DFT results

W2SSe3 (space group C2/m, #12) by rev-vdW-DF2 → computed band gap 0.90 eV
VNi (space group P4/mmm, #123), +1% [001] uniaxial strain by rSCAN → density of states within about 0.2 eV of the Fermi level 0.872 states/eV per atom, mean Fermi velocity 3.763 10⁵ m/s
CdHgZnS3 (space group P3m1) by r²SCAN → shear modulus (Hill average) 19.34 GPa, Young's modulus (Hill average) 52.65 GPa, elastic constant C11 89.94 GPa, elastic constant C12 45.99 GPa, elastic constant C13 46.75 GPa
Cd5HgS5Te (space group P3m1, #156), at p = 8 GPa by MS0 → volume 24.2 Å³/atom
WMo2S2Se2Te2 (space group P3m1, #156), ordered, space group P3m1, 4% unlike pairs by PET-OMat-S (machine-learned potential) (remark: doubtful: it includes the strain energy of another functional's geometry) → energy relative to the P3m1 order with 0% unlike pairs -2.780 meV/atom
La2NiSnO6 (space group P4/mmm, #123) by LDA → density of states within about 0.2 eV of the Fermi level 0.149 states/eV per atom, spin polarisation near the Fermi level -0.94 %, largest spin moment on one atom 0.474 μB
ScAg2O4 (space group I41/a), +0.75% uniaxial strain along [001] by r²SCAN → volume 11.6 Å³/atom
K2LiScBr6 (space group I4/m) by PET-OMat-S+D3(BJ) (machine-learned potential) → volume 28.8 Å³/atom
CsCl-type MgO by SevenNet-0 (machine-learned potential) → volume 9.4 Å³/atom; vs experiment: MgO (Fm-3m): volume 9.34 Å³/atom (296 K, diffraction)
Ga5Al3TeSe7 (space group P3m1, #156) by SCAN → mean electron mass 0.54 m_e
ScAg5As (space group P4/mmm), +1% biaxial strain in the (001) plane by r²SCAN → volume 19.4 Å³/atom
WReSeS3, 2D sheet by TASK (remark: doubtful) → work function 4.03 eV